{"compound": "orthorhombic PtNi5", "space_group": "Cmmm", "system": "-2% axial strain in the [001] direction", "method": "BLYP", "magnetic moment [μB per atom]": 0.60}
{"compound": "cubic LiI", "space_group": "Fm-3m", "method": "DFT (PBEsol)", "volume [Å³ per atom]": 25.7, "measured": "volume = 27.00 Å³/atom (diffraction)"}
{"compound": "KI", "space_group": "Fm-3m", "method": "SCAN", "volume [Å³ per atom]": 44.0, "measured": "volume = 44.09 Å³/atom (diffraction)"}
{"compound": "rhombohedral ordered Ga1.5Al0.5O3", "space_group": "R32", "method": "DFT (PBEsol)", "density [g/cm³]": 5.843, "mean distance to the nearest neighbour [Å]": 1.905, "lattice constant a [Å]": 4.948, "lattice constant c [Å]": 26.71, "mean distance from the Ga site to its 6 nearest neighbours [Å]": 2.003}
{"compound": "monoclinic Cd3S2Se", "space_group": "Cm", "system": "(100) biaxial strain, ε = -1.5%", "method": "DFT-LDA", "hole mass (harmonic mean over directions) [m_e]": 0.219, "energy relative to the unstrained cell [meV/atom]": 2.543, "mean in-plane stress, positive in tension [GPa]": -1.071}
{"compound": "hexagonal TlNa2", "space_group": "P6/mmm", "method": "PW91", "remark": "doubtful", "density of states within about 0.2 eV of the Fermi level [states/eV per atom]": 0.596, "mean Fermi velocity [10⁵ m/s]": 4.714}
{"compound": "MgS", "space_group": "F-43m", "method": "PET-MAD-S 1.6 (machine-learned potential)", "volume [Å³ per atom]": 22.7, "measured": "MgS (Fm-3m): volume = 17.61 Å³/atom (diffraction)"}
{"compound": "trigonal Ti3Ta2Nb3C4", "space_group": "P3m1", "system": "(0001) plane strained biaxially by +3.6%, remaining dimensions unchanged", "method": "vdW-DF2", "density of states within about 0.4 eV of the Fermi level [states/eV per atom]": 0.788}